| Compound | Space group | System | expt. | Method | Volume [Å³/atom] |
|---|---|---|---|---|---|
| tetragonal germanium(IV) oxide | - | +3% biaxial strain in the (100) plane | unstrained GeO2 (P42/mnm): volume 9.20 Å³/atom (diffraction) | rigid-ion Morse (force field) | 9.7 |
| CdF2 (cadmium difluoride) | No. 136 | - | CdF2 (Fm-3m): volume 13.03 Å³/atom (diffraction) | PBEsol | 15.2 |
| hcp rhenium | - | +3% biaxial strain in the (10-10) plane | unstrained Re (P63/mmc): volume 14.71 Å³/atom (diffraction) | PBEsol | 15.1 |
| face-centered cubic gold | - | - | volume 16.88 Å³/atom (293 K, diffraction) | WC | 17.3 |
| TiHfCN | No. 123 | - | - | PBE | 11.0 |
| In2AlPSb2 | I-4m2 | - | - | PBEsol | 29.6 |
| GaAl2P3 (gallium aluminum phosphide) | No. 119 | +1.6% uniaxial strain along [001] | - | GFN1-xTB (tight binding) | 21.9 |
| LiH | Fm-3m | at 20 GPa | LiH (Fm-3m) at ambient pressure: volume 8.16 Å³/atom (diffraction) | PBE | 5.9 |
| ordered Mg0.75Zn0.25O | No. 123 | -0.8% biaxial strain in the (001) plane | - | rigid-ion Morse (force field) | 9.3 |
| YInN2 (yttrium indium nitride) | No. 115 | - | - | PET-OMat-S+D3(BJ) (machine-learned potential) | 16.9 |
| NbSiAs | No. 129 | +2% biaxial strain in the (001) plane | unstrained NbSiAs (P4/nmm): volume 16.04 Å³/atom (diffraction) | PBEsol | 16.3 |
| ordered BaTe0.25S0.75 | No. 221 | - | - | r2SCAN+D3(BJ) | 35.6 |